Simulation summary

HSE06, with the vacuum from r2SCAN+rVV10 run on Zn3HgS4(110) surface (I-42m), against: water finished: HSE06 depth of the valence band maximum below the vacuum level = 6.59 eV, electron affinity (EA) from the HSE06 hybrid functional = 4.16 eV
HSE06, with the vacuum from r2SCAN+rVV10 run on defect chalcopyrite zinc thiogallate(100) surface (I-4) finished: HSE06 depth of the valence band maximum below the vacuum level = 7.76 eV, HSE06 electron affinity of the most stable surface = 4.08 eV
HSE06, with the vacuum from r2SCAN+rVV10 run on Al2Cu2SeS3(100) surface (Pm) finished: HSE06 depth of the valence band maximum below the vacuum level = 5.45 eV, HSE06 electron affinity of the most stable surface = 3.05 eV
HSE06, with the vacuum from r2SCAN+rVV10 run on AlCuSiTe4(100) surface (I-4) finished: HSE06 depth of the valence band maximum below the vacuum level = 6.14 eV, electron affinity (EA) from the HSE06 hybrid functional = 4.68 eV
HSE06, with the vacuum from r2SCAN+rVV10 run on ThOSe (P4/nmm), (100) surface finished: HSE06 depth of the valence band maximum below the vacuum level = 4.58 eV, electron affinity (EA) from the HSE06 hybrid functional = 3.01 eV
HSE06, with the vacuum from r2SCAN+rVV10 run on defect chalcopyrite HgGa2S4 (I-4), (110) surface finished: HSE06 depth of the valence band maximum below the vacuum level = 7.96 eV, electron affinity (EA) from the HSE06 hybrid functional = 5.26 eV
HSE06, with the vacuum from r2SCAN+rVV10 run on In(TeO3)Br (P21/c), (100) surface finished: HSE06 depth of the valence band maximum below the vacuum level = 7.52 eV, HSE06 electron affinity of the most stable surface = 3.26 eV
HSE06, with the vacuum from r2SCAN+rVV10 run on niobium dioxide bromide(010) surface (Ama2) finished: HSE06 depth of the valence band maximum below the vacuum level = 8.01 eV, HSE06 electron affinity of the most stable surface = 5.21 eV
HSE06, with the vacuum from r2SCAN+rVV10 run on SbOF3(100) surface (Cmc2_1) finished: HSE06 depth of the valence band maximum below the vacuum level = 11.18 eV, HSE06 electron affinity of the most stable surface = 6.60 eV
HSE06, with the vacuum from r2SCAN+rVV10 run on cadmium chloride(110) surface (Pnnm), against: Si finished: HSE06 depth of the valence band maximum below the vacuum level = 8.94 eV, electron affinity (EA) from the HSE06 hybrid functional = 4.86 eV
HSE06, with the vacuum from r2SCAN+rVV10 run on Al2ZnSb2I2(001) surface (P-4m2) finished: HSE06 depth of the valence band maximum below the vacuum level = 4.58 eV, electron affinity (EA) from the HSE06 hybrid functional = 3.38 eV
HSE06, with the vacuum from r2SCAN+rVV10 run on MgPb2TeO6(110) surface (Fm-3m) finished: HSE06 depth of the valence band maximum below the vacuum level = 6.99 eV, electron affinity (EA) from the HSE06 hybrid functional = 2.82 eV
HSE06, with the vacuum from r2SCAN+rVV10 run on lithium iodate(0001) surface (R-3) finished: HSE06 depth of the valence band maximum below the vacuum level = 5.43 eV, HSE06 electron affinity of the most stable surface = 0.77 eV
HSE06, with the vacuum from r2SCAN+rVV10 run on Al2SbAs (I-42d), (110) surface finished: HSE06 depth of the valence band maximum below the vacuum level = 5.45 eV, electron affinity (EA) from the HSE06 hybrid functional = 3.62 eV
HSE06, with the vacuum from r2SCAN+rVV10 run on Hf2PdS6(0001) surface (P-3m1), against: water finished: HSE06 depth of the valence band maximum below the vacuum level = 6.35 eV, electron affinity (EA) from the HSE06 hybrid functional = 5.03 eV
HSE06, with the vacuum from r2SCAN+rVV10 run on Bi2CaO6(0001) surface (P-31m) finished: HSE06 depth of the valence band maximum below the vacuum level = 7.27 eV, HSE06 electron affinity of the most stable surface = 4.61 eV
HSE06, with the vacuum from r2SCAN+rVV10 run on sphalerite zinc telluride(110) surface finished: HSE06 depth of the valence band maximum below the vacuum level = 5.59 eV, HSE06 electron affinity of the most stable surface = 3.17 eV; vs lab value: ionisation energy = 5.76 eV ((110) face); ZnTe (F-43m): electron affinity = 3.53 eV
HSE06, with the vacuum from r2SCAN run on Th2N2SeBr(100) surface (Cmce) finished: HSE06 depth of the valence band maximum below the vacuum level = 5.01 eV, electron affinity (EA) from the HSE06 hybrid functional = 3.78 eV
HSE06, with the vacuum from r2SCAN+rVV10 run on VPbO3Cl(100) surface (P2_1/c) finished: HSE06 depth of the valence band maximum below the vacuum level = 8.05 eV, HSE06 electron affinity of the most stable surface = 5.25 eV
HSE06, with the vacuum from r2SCAN+rVV10 run on AlGaPSe(0001) surface (R-3m) finished: HSE06 depth of the valence band maximum below the vacuum level = 4.98 eV, electron affinity (EA) from the HSE06 hybrid functional = 3.35 eV
HSE06, with the vacuum from r2SCAN+rVV10 run on lithium bismuthate(001) surface (C2/m) finished: HSE06 depth of the valence band maximum below the vacuum level = 8.04 eV, HSE06 electron affinity of the most stable surface = 5.52 eV
HSE06, with the vacuum from r2SCAN+rVV10 run on AlScCO(10-10) surface (P6_3mc) finished: HSE06 depth of the valence band maximum below the vacuum level = 4.39 eV, electron affinity (EA) from the HSE06 hybrid functional = 2.22 eV
HSE06, with the vacuum from r2SCAN+rVV10 run on TaUO5F(100) surface (P-1) finished: HSE06 depth of the valence band maximum below the vacuum level = 10.10 eV, electron affinity (EA) from the HSE06 hybrid functional = 6.15 eV
HSE06, with the vacuum from r2SCAN+rVV10 run on α-zirconium nitride iodide(001) surface (Pmmn) finished: HSE06 depth of the valence band maximum below the vacuum level = 6.39 eV, HSE06 electron affinity of the most stable surface = 4.23 eV
HSE06, with the vacuum from r2SCAN+rVV10 run on titanium dioxide(110) surface (I-42d), against: Si finished: HSE06 depth of the valence band maximum below the vacuum level = 7.94 eV, electron affinity (EA) from the HSE06 hybrid functional = 2.89 eV; vs lab value: TiO2 (P42/mnm): ionisation energy = 8.2 eV ((110) face); TiO2 (phase not stated): electron affinity = 4.8 eV (single crystal, (110) face, derived from measured work function minus bulk Fermi level depth, UPS and conductivity)
HSE06, with the vacuum from r2SCAN+rVV10 run on α-GeTe (R3m), (01-15) surface finished: HSE06 depth of the valence band maximum below the vacuum level = 4.71 eV, electron affinity (EA) from the HSE06 hybrid functional = 3.93 eV; vs lab value: GeTe (R3m): electron affinity = 4.2 eV (2e+20 carriers per cm³, from Al-Al2O3-GeTe junction, tunnelling)
HSE06, with the vacuum from r2SCAN+rVV10 run on GeO (Pnma), (100) surface, against: water finished: HSE06 depth of the valence band maximum below the vacuum level = 5.17 eV, electron affinity (EA) from the HSE06 hybrid functional = 3.25 eV
HSE06, with the vacuum from r2SCAN+rVV10 run on BeCuTlSe2(010) surface (Cmme) finished: HSE06 depth of the valence band maximum below the vacuum level = 3.96 eV, HSE06 electron affinity of the most stable surface = 2.38 eV
HSE06, with the vacuum from r2SCAN+rVV10 run on AgCuI2 (P4/nmm), (001) surface finished: HSE06 depth of the valence band maximum below the vacuum level = 5.71 eV, electron affinity (EA) from the HSE06 hybrid functional = 3.39 eV
HSE06, with the vacuum from r2SCAN run on ilmenite-type cadmium metagermanate(0001) surface finished: HSE06 depth of the valence band maximum below the vacuum level = 6.45 eV, electron affinity (EA) from the HSE06 hybrid functional = 3.07 eV
HSE06, with the vacuum from r2SCAN+rVV10 run on Cd2SrBr6(0001) surface (R-3), against: CdTe finished: HSE06 depth of the valence band maximum below the vacuum level = 8.01 eV, electron affinity (EA) from the HSE06 hybrid functional = 3.81 eV
HSE06, with the vacuum from r2SCAN+rVV10 run on InBeF5(01-1) surface (P-1), against: InP finished: HSE06 depth of the valence band maximum below the vacuum level = 12.24 eV, electron affinity (EA) from the HSE06 hybrid functional = 4.52 eV